Crystal	Space group	Case	Theory	Result	experiment
N₂H₈S₂O₅	P1, triclinic	spin polarisation off	r2SCAN+D4	energy of formation -0.75 eV per atom	N2H8S2O5 (phase not stated): formation enthalpy -302.1 kcal/mol
V2O3F	Amm2	-	r2SCAN+U fit to orders	spin-wave stiffness by the fit to orders 169 meV Å²	-
Pd₄BaGe₄	I422, tetragonal	-	r2SCAN	net moment 0.00 μB per atom	-
K₃BP₂	R3̄c, rhombohedral	-	PBE	volume 31.3 Å³ per atom	K3BP2 (C2/c): volume 29.20 Å³/atom (diffraction)
Cs₃SeF	Pm3̄m, cubic	-	r2SCAN+rVV10	net moment 0.00 μB per atom	-
GaBiCs₂F₆	C2/m, monoclinic	-	r2SCAN	net moment 0.00 μB per atom	-
BiSbBr2	C2/m	-	vdW-DF-cx	density 6.15 g/cm³; energy above competing phases 40 meV/atom	-
Pd₃Fe₁₁Li₂N₄	Pmmm, orthorhombic	-	r2SCAN	energy of formation -0.18 eV per atom	-
BiPbMgLi₅	R3m, rhombohedral	-	HSE06	computed least direct gap 0.88 eV; density 5.08 g/cm³; energy above competing phases 9 meV/atom	-
Ru₃TaC	Pm3̄m, cubic	-	r2SCAN	density 12.63 g/cm³; energy above competing phases 205 meV/atom; cohesive energy 6.97 eV/atom; states at Fermi level 0.64 per eV per atom	-
LiBa₂HF₆	Amm2, orthorhombic	-	G0W0 with spin-orbit coupling	computed band gap 10.43 eV	-
titania	C2/m, monoclinic	spin polarisation off	r2SCAN+U+rVV10	density 4.05 g/cm³	TiO2 (rutile, P42/mnm): density 4.23 g/cm³ (natural mineral)